DFT results

| Formula | Symmetry | System | Method | Remark | Result | measured |
|---|---|---|---|---|---|---|
| rock-salt LaSb | Fm-3m | (110) surface, 6.8 Å film | PBEsol | - | work function 3.53 eV | - |
| cubic perovskite MgRbH3 | - | neutral V_H defect, vs. pure elements, 40 atoms/cell | PET-OMat-S (machine-learned potential) | - | formation energy E_f 1.16 eV | - |
| Nb3ZrN4 | No. 221 | - | PBE | - | density of states within about 0.4 eV of the Fermi energy 0.483 states/eV per atom | - |
| Y2O3 | No. 167 | (0001) facet, slab thickness = 14.9 Å | LDA | - | calculated electronic band gap 2.51 eV | bulk Y2O3 (Ia-3): optical gap = 5.61 eV (polycrystal, Tauc analysis of the UV absorption edge) |
| Bi2Sb2SeTe5 | No. 12 | - | r2SCAN+D3(BJ) | - | volume 33.0 Å³ per atom | - |
| Nb3CrS6 | No. 182 | neutral Cr_Nb defect (site 2 of 2), vs. pure elements, 40 atoms/cell | SevenNet-l3i5 (machine-learned potential) | - | formation energy E_f 2.15 eV | - |
| Co4Pd | Immm | (010) surface, 5.3 Å film | PBE | - | work function 4.64 eV | - |
| WHf3O8 | No. 65 | (1 0 0) facet, slab thickness = 6.8 Å | LDA | - | work function 4.68 eV | - |
| Bi2Se2S | Pnma | - | PBEsol | - | frequency of the highest optical mode at Γ in the computed cell 246.6 cm⁻¹ | - |
| ordered Ga0.5Al0.5P | No. 156 | (11-20) facet, slab thickness = 9.7 Å | LDA | - | conduction band minimum below the vacuum level 4.25 eV | - |
| WAlAs | I4mm | (110) surface, 7.0 Å film | PBE | doubtful: it includes the strain energy of another functional's geometry | surface formation energy 1.73 J m⁻² | - |
| monoclinic InSe | - | - | HSE06@PBE | - | calculated electronic band gap 1.09 eV | InSe (γ, R3m): band gap = 1.29 eV |